| compound | space group | experimental value | theory | V/N [Å³/atom] |
|---|---|---|---|---|
| TeSeO$_{4}$ | Pmc2$_{1}$ | TeSeO4 (P1): volume 15.14 Å³/atom (diffraction) | r2SCAN+D3(BJ) | 14.5 |
| Zr$_{3}$Nb$_{3}$Sn$_{2}$Pb | P-62m | - | r²SCAN | 21.5 |
| BaCa$_{2}$MgSi$_{2}$O$_{8}$ | P-3 | volume 12.38 Å³/atom (diffraction) | MACE-MPA-0 (machine-learned potential) | 12.8 |
| ordered PtSe$_{1.5}$Te$_{0.5}$ | Pm | - | r2SCAN+D3(BJ) | 21.9 |